Simulation summary

C20H13Br2P (P-1) by r2SCAN+D3(BJ) (remark: doubtful: the cell isn't fully relaxed) => E_f -0.01 eV/atom
cubic VCd3 (Pm-3m, no. 221), ε = -1.5% along [110], all other strain components zero by AM05 (remark: not the ground state; doubtful: the run may have ended in a false, metastable or unconverged electronic or spin state) => DOS near EF (about ±0.2 eV) 1.125 states/eV per atom, average electron speed at the Fermi level 2.475 10⁵ m/s, near-EF spin polarization 16.89 %, maximum local spin moment 1.944 Bohr magnetons, strain-induced change in total energy 4.119 meV atom⁻¹, uniaxial stress σ (positive in tension) -1.207 GPa
cubic CrRuFeAl (F-43m, no. 216) by MACE-MPA-0 (machine-learned potential) (remark: without LO-TO splitting) => highest-frequency Γ mode without LO–TO splitting 336 cm-1
CaSnO3 (R-3), -4.5% biaxial strain in the (0001) plane by DFT-r2SCAN => average volume per atom 12.8 Å³ per atom; vs lab value: unstrained CaSnO3 (R-3): volume = 13.29 Å³/atom (diffraction)
tetragonal carbon dioxide (CO2) (P4_2/mnm, no. 136), under 2 GPa by HSE06+D3 => calculated band gap 8.42 eV
orthorhombic Ba5SrTi4O14 (Amm2, no. 38), under 1.5 GPa by PBEsol+U (remark: doubtful) => reciprocal of the direction-averaged inverse hole effective mass 1.272 m0
tetragonal CoPd3 (I4/mmm, no. 139) by DFT-PBEsol => average volume per atom 13.7 Å³ per atom
orthorhombic MgCdNi4Ga2 (Cmmm, no. 65) by vdW-DF2 => E_f -0.14 eV/atom
orthorhombic Nb6AgHg3 (Amm2, no. 38) by DFT-HSE06 => DOS near EF (about ±0.2 eV) 0.377 states/eV per atom
rhombohedral Li3AuCl4 (R3m, no. 160) by DFT-PBEsol => average volume per atom 21.1 Å³ per atom
trigonal Ga3Al3P4Sb2 (P3m1, no. 156) by HLE17 (remark: doubtful: the gap is so narrow that the bands may be inverted) => me* 0.11 m0
triclinic Cu2CdGeSeS3 (P1, no. 1), P1-type order, 50% pairs of dissimilar atoms by DFT-PBEsol => E_f -0.39 eV/atom
Ca2La2Pd2CuAg (Cm) by DFT-HSE06 => calculated band gap 0.00 eV
cubic PtLi7 (Fm-3m, no. 225), biaxial ε∥ = +2%, (001) plane by MACE-MPA-0 (machine-learned potential) => average volume per atom 15.9 Å³ per atom
trigonal Sb4S3Se2Te (P3m1, no. 156), +1.5% [1-100] uniaxial strain by GW (G0W0 from HSE06) => calculated band gap 0.70 eV
trigonal Co8NiAg (P3m1, no. 156), biaxial ε∥ = +3%, (11-20) plane by DFT-PBEsol => unit-cell parameter a 2.554 Å, unit cell dimension c 20.88 Å, ρ_calc 9.214 g/cm^3, mean nearest-neighbor separation 2.441 Å, distance from nickel to the closest atom in its first coordination shell 2.460 Å, distance from nickel to the furthest atom in its first coordination sphere 2.554 Å